MS2 gives wurtzite gallium(III) nitride [No. 186] a volume of 11.8 Å³ per atom. Experiment gives it a volume of 11.52 Å³/atom (diffraction).
r²SCAN gives In1 O6 Sr2 V1 [No. 225] (shear strain of +0.75% between the [110] and [001] directions) a hole mass (harmonic mean over directions) of 1.218 m_e, an energy relative to the unstrained cell of 0.169 meV/atom and a shear stress of 0.564 GPa.
SevenNet-l3i5 (machine-learned potential) predicts that Cd1 Mn1 Te2 [No. 123] (remark: not the ground state) has a shear modulus (Hill average) of 22.19 GPa, a Young's modulus (Hill average) of 58.08 GPa, an energy relative to the R3m structure of 122.8 meV/atom, a Poisson's ratio (Hill average) of 0.309, a longitudinal speed of sound in a polycrystal of 3.507 km/s and a transverse speed of sound in a polycrystal of 1.845 km/s.
LDA gives Ge1 Pt1 Sb2 Te5 [No. 156] ((0001) in-plane biaxial strain of +1.5%, no out-of-plane cell relaxation) a density of states within about 0.2 eV of the Fermi level of 0.702 states/eV per atom.
GGA-PBEsol predicts that hafnium(IV) nitride (Hf3N4) [No. 227] has a Poisson's ratio (Hill average) of 0.319, a longitudinal speed of sound in a polycrystal of 5.786 km/s, a transverse speed of sound in a polycrystal of 2.982 km/s and an elastic Debye temperature of 423.3 K.
SevenNet-0 (machine-learned potential) gives V2RuCoSi2 [R-3m] an elastic constant C44 of 75.62 GPa.
optB86b-vdW predicts that Ag1 Cu1 O6 Ta2 [No. 155] (uniaxial strain ε = -1% along [0001]) has a theoretical band gap of 0.80 eV.
PET-OMAD-S (machine-learned potential) predicts that ordered HfSi0.5Ge0.5 [No. 47] has a bulk modulus of 124 GPa.
WC gives rock-salt LaS [Fm-3m] an elastic constant C44 of 23.62 GPa, a Poisson's ratio (Hill average) of 0.292, a longitudinal speed of sound in a polycrystal of 5.068 km/s, a transverse speed of sound in a polycrystal of 2.746 km/s and an elastic Debye temperature of 313.5 K. When it is measured, the Debye temperature is 276 K (NaCl type, calorimetric, from specific heat at helium temperatures).
rVV10 predicts that cobalt phosphorus trisulfide (CoPS3) [No. 5] (remark: not the ground state) has a volume of 18.0 Å³ per atom.
TPSS predicts that ordered ScTa0.5Nb0.5O4 [No. 3] (uniaxial strain ε = +1.2% along [100]) has an electron effective mass of 1.98 electron masses.
GGA-PBE gives Bi1 Cd2 Cl1 [No. 160] (in the unit cell of Hg2BiCl) a density of states within about 0.2 eV of the Fermi level of 0.213 states/eV per atom.
r²SCAN gives AlB2N2P [Cm] (-1% uniaxial strain along [001]) a theoretical band gap of 0.90 eV.
LDA gives NBT (NaBiTi2O6) [No. 99] (at 8 GPa) (remark: doubtful) an electron effective mass of 0.70 electron masses.
GGA-PBE gives Al1 Ga2 N4 Y1 [No. 111] a density of 4.970 g/cm³, a mean distance to the nearest neighbour of 1.990 Å, a lattice constant a of 4.734 Å, a lattice constant c of 4.642 Å and a mean distance from the Y site to its 4 nearest neighbours of 2.194 Å.
GGA-PBEsol predicts that Ga2 In1 Sb3 [No. 8] has an energy relative to the Cm order with 44% unlike pairs of 1.614 meV/atom.
PET-MAD-S 1.6 (machine-learned potential) predicts that In1 N1 P1 Tl1 [No. 160] has a lowest optical phonon at the zone centre (negative if imaginary) of 51.41 cm⁻¹.
PBE+D3(BJ) gives Br2 Cl2 Na1 Sb1 [No. 6] ((100) in-plane biaxial strain of +3%, no out-of-plane cell relaxation) a mean distance to the nearest neighbour of 2.744 Å, a shortest distance from Cl to its first shell of neighbours of 2.647 Å and a longest distance from Cl to its first shell of neighbours of 2.981 Å.
WC gives ordered CuIn0.5Al0.5O2 [No. 164] a formation energy of -1.59 eV per atom.
GGA-PBE predicts that ZnGePSb [Pmm2] has a volume of 24.9 Å³ per atom.
HSE06@PBE gives ordered Ge0.75Si0.25O2 [No. 148] (+2.4% biaxial strain parallel to (0001)) a theoretical band gap of 2.79 eV.
PET-OMat-S (machine-learned potential) gives ordered WTiSi1.5Ge0.5 [No. 25] (remark: without LO-TO splitting) a highest zone-center phonon of 410 cm⁻¹.
GGA-PBE predicts that Na2 O2 Pt1 [No. 71] (-2.4% biaxial strain parallel to (001)) (remark: without LO-TO splitting) has a highest zone-center phonon of 535 cm⁻¹.
PET-OMat-S (machine-learned potential) gives C2 Si1 Ti1 [No. 156] an elastic constant C44 of 52.99 GPa, a Poisson's ratio (Hill average) of 0.297, a longitudinal speed of sound in a polycrystal of 9.023 km/s, a transverse speed of sound in a polycrystal of 4.851 km/s and an elastic Debye temperature of 706.6 K.
GGA-PBEsol gives ordered Na2S0.5Se0.5 [No. 123] (-2% biaxial strain parallel to (001)) a lattice constant a of 4.591 Å, a lattice constant c of 6.724 Å, a density of 2.379 g/cm³, a mean distance to the nearest neighbour of 2.825 Å, a shortest distance from Na to its first shell of neighbours of 2.815 Å and a longest distance from Na to its first shell of neighbours of 3.463 Å.
LDA (VWN) gives Al1 Cu1 Pt1 [No. 156] (in the unit cell of CoCuAl) a density of states within about 0.2 eV of the Fermi level of 0.440 states/eV per atom.
LAK predicts that Ag1 Mo1 [No. 65] (-2.4% biaxial strain parallel to (010)) has a density of states within about 0.2 eV of the Fermi level of 0.734 states/eV per atom and a mean Fermi velocity of 5.578 10⁵ m/s.
GGA-PBE predicts that NiSnC [F-43m] has a formation energy of 1.23 eV per atom.
GGA-PBEsol gives Li2Mg2CO [R3m] (at 1.5 GPa) a change in volume of -1.855 %.
PET-OMat-S (machine-learned potential) predicts that ordered Sn0.25Si0.75 [No. 156] has a lowest optical phonon at the zone centre (negative if imaginary) of 73.94 cm⁻¹.
r²SCAN+rVV10 predicts that Ge2 Pd1 Pt3 Si2 [No. 6] (+0.75% biaxial strain parallel to (010)) has a theoretical band gap of 0.00 eV.
EAM (force field) gives Ag2 Cu4 Ni1 [No. 107] (remark: doubtful: it relaxed to a cell whose proportions differ from the given one's by over 8%) a lowest optical phonon at the zone centre (negative if imaginary) of 63.27 cm⁻¹.